DFT results

We ran r2SCAN on a two-dimensional (2D) nanosheet of CdMgBr4 and found that its calculated bandgap is 4.10 eV.

Experiment gives ZnSe (F-43m) a band gap of 2.7 eV (p-type). When zinc blende ZnSe is calculated with HSE06@PBE, the calculated Eg (direct) is 2.355 eV.

We ran r²SCAN+rVV10 on Ta2LiRbO6 (space group Pmm2) and found that its effective mass of electrons is 0.49 m_0.

When ZrHf4CN4 (space group Imm2) is calculated with r2SCAN, the longest center-to-vertex distance in the C coordination polyhedron is 2.295 Å.

When NbTaSrLi2O7 (space group P4/nmm) is calculated with PBE, the directionally averaged hole effective mass (harmonic mean) is 1.596 m_0.

We ran PBE on MnS (space group R-3m) (+0.8% [0001] uniaxial strain) and found that its total magnetic moment per atom is 0.00 μB per atom.

We ran revTPSS on Zr2CN (space group R-3m) (remark: doubtful: the k-mesh, or the interpolation on it, may be too coarse) and found that its electronic DOS in a window of about ±0.2 eV centered on the Fermi energy is 0.244 states/eV per atom.

We ran LDA on delta′-Al3Li (space group Pm-3m) (+0.75% [111] uniaxial strain) and found that its electronic DOS in a window of about ±0.2 eV centered on the Fermi energy is 0.309 states/eV per atom, its Fermi-surface average of vF is 12.02 10⁵ m/s, its strain energy per atom is 0.248 meV atom⁻¹ and its stress along the uniaxial loading direction (positive for tension) is 0.746 GPa.

We ran LAK on double perovskite AgRb2SbBr6 (remark: doubtful: it includes the strain energy of another functional's geometry) and found that its enthalpy of formation is -1.34 eV atom⁻¹.

Experiment gives GaAs (P63mc) a highest zone-centre phonon of 267 cm⁻¹ (nanostructure, Raman scattering at room temperature). When 2H-GaAs ((0001) in-plane biaxial strain of +1.5%) is calculated with PBEsol+D3 (remark: without LO-TO splitting), the highest Γ-point phonon frequency is 268 cm⁻¹.

When GeSi2C2 (space group R3m) is calculated with LDA, the electronic DOS in a window of about ±0.2 eV centered on the Fermi energy is 0.228 states/eV per atom.

When t-HfO2 ((001) biaxial strain, ε∥ = +1.5%, ε⊥ = 0) is calculated with PBEsol, the average nearest-neighbor distance is 2.070 Å, the shortest center-to-vertex distance in the Hf coordination polyhedron is 2.070 Å and the longest center-to-vertex distance in the Hf coordination polyhedron is 2.070 Å.

When unstrained LiH (Fm-3m) is measured, the highest zone-centre phonon is 592 cm⁻¹ (zone-centre TO phonon). When LiH (space group Fm-3m) (+1.5% [110] uniaxial strain) is calculated with PBE (remark: without LO-TO splitting), the highest Γ-point phonon frequency is 610 cm⁻¹.

When a two-dimensional (2D) nanosheet of GeSe (strained +1% along both in-plane axes) is calculated with PBE, the E_vac − E_CBM is 3.49 eV.

We ran PBE on RuCoSi2 (space group P4mm) (at p = 12 GPa) and found that its volume per atom is 11.7 Å^3/atom.

When Pb2Pt (space group I4/mcm) is calculated with MACE-MPA-0 (machine-learned potential), the volume per atom is 24.5 Å^3/atom.

Experiment gives Cs2Te (Pnma) a density of 4.3 g/cm³ (pycnometric). When Cs2Te (space group P6_3/mmc) is calculated with PBE, the density ρ is 4.311 g/cm^3, the average nearest-neighbor distance is 3.886 Å, the a-axis lattice constant is 6.423 Å, the length of lattice vector c is 8.481 Å and the Te-site bond length averaged over the 3 nearest neighbours is 3.709 Å.

When BiSbI6 (space group R3) is calculated with PET-MAD-S 1.6+D3(BJ) (machine-learned potential), the polycrystalline shear modulus in the Voigt-Reuss-Hill approximation is 7.18 GPa, the aggregate Young's modulus Y (VRH) is 17.83 GPa, the elastic stiffness coefficient c11 is 24.41 GPa, the elastic stiffness coefficient c12 is 6.96 GPa, the elastic stiffness coefficient c13 is 5.59 GPa and the elastic stiffness coefficient c33 is 19.30 GPa.

We ran rVV10 on CdNiCl4 (space group C2/m) (-1.2% uniaxial strain along [010]) and found that its volume per atom is 22.4 Å^3/atom.

We ran LDA on CoIr2Si6 (space group I4/mmm) and found that its electronic DOS in a window of about ±0.2 eV centered on the Fermi energy is 0.349 states/eV per atom.

When Sc3LuLa4O12 (space group P-1) is calculated with r2SCAN, the longest center-to-vertex distance in the Sc coordination polyhedron is 2.154 Å.

When Al2CrN3 (space group Pmmn) (lattice fixed to that of TiAl2N3) is calculated with PBE, the maximum atom-resolved spin moment is 2.886 μ_B.

We ran HSE06@PBE on Zr2PbSrO6 (space group Pmm2) (-2.4% [010] uniaxial strain) (remark: doubtful: the step to a band edge, which was taken from another method's bands, may not hold here) and found that its calculated bandgap is 4.86 eV.

When TaBiPb2O6 (space group P4/mmm) is calculated with SevenNet-0 (machine-learned potential), the volume per atom is 15.7 Å^3/atom.